First-principles data

Compound	Space group	Case	experiment	Functional	Remark	Result
MgB$_{2}$GeO$_{6}$	R$\bar{3}$, rhombohedral	-	-	DFT (LDA)	-	hole effective mass m$_{h}$* harmonically averaged over directions 1.421 m_e
C$_{10}$H$_{2}$F$_{4}$O$_{2}$S	P$\bar{1}$, triclinic	pressure: 1 GPa	C10H2F4O2S (P-1) at ambient pressure: volume = 11.88 Å³/atom (120 K, diffraction)	HSE06+D3(BJ)	-	average volume per atom 11.2 Å³/atom
ZrSi2-type HfGe$_{2}$	-	-1% uniaxial deformation along [001]	-	DFT-PBEsol	-	near-Fermi-level density of states (DOS, window half-width ≈ 0.2 eV) 0.275 states/eV per atom; E$_{strained}$ − E$_{unstrained}$ 0.876 meV/atom; uniaxial stress σ (positive in tension) -1.718 GPa
intermetallic AgCuNiSn	Pmmm, orthorhombic	-	-	r2SCAN+rVV10	-	near-Fermi-level density of states (DOS, window half-width ≈ 0.2 eV) 0.406 states/eV per atom; mean Fermi speed 7.312 10⁵ m/s
Sr$_{2}$FeNbO$_{6}$ (strontium iron niobium oxide)	C2/m, monoclinic	+1.2% uniaxial deformation along [010]	unstrained Sr2FeNbO6 (cubic double perovskite, Fm-3m): band gap = 2.06 eV	DFT-HSE06	not the ground state	computed band gap E$_{g}$ 2.74 eV
AuNa2AsS4	Pmn21	-	-	HSE03	-	computed lowest direct band-gap energy E$_{dir}$ 1.752 eV
intermetallic Pt$_{5}$ZnAl$_{2}$	Cmmm, orthorhombic	at the lattice parameters of Ni$_{5}$ZnAl$_{2}$	-	r2SCAN+rVV10	-	near-Fermi-level density of states (DOS, window half-width ≈ 0.2 eV) 0.114 states/eV per atom
Mg2Pb5S5Se2	Cm	-1% uniaxial strain along [010]	-	GW (G₀W₀@PBEsol)	-	computed lowest direct band-gap energy E$_{dir}$ 1.091 eV
Li$_{2}$CdGeSe$_{3}$Te	Cm, monoclinic	-	-	optB88-vdW	doubtful: it includes the strain energy of another functional's geometry	formation energy -0.71 eV per atom
Y$_{2}$CoPdC (yttrium cobalt palladium carbide)	P4/mmm, tetragonal	+2% (001) biaxial strain, out-of-plane dimension fixed	-	BEEF-vdW	-	near-Fermi-level density of states (DOS, window half-width ≈ 0.2 eV) 0.508 states/eV per atom; E$_{strained}$ − E$_{unstrained}$ 11.01 meV/atom; average of the two in-plane principal stresses (tension taken as positive) 4.740 GPa
CuGeBi2	I-42d	-	-	DFT-PBEsol	-	average volume per atom 29.2 Å³/atom
ScAlBr$_{6}$ (scandium aluminum bromide)	Fm$\bar{3}$m, cubic	-	-	DFT-HSE06	-	computed lowest direct band-gap energy E$_{dir}$ 2.550 eV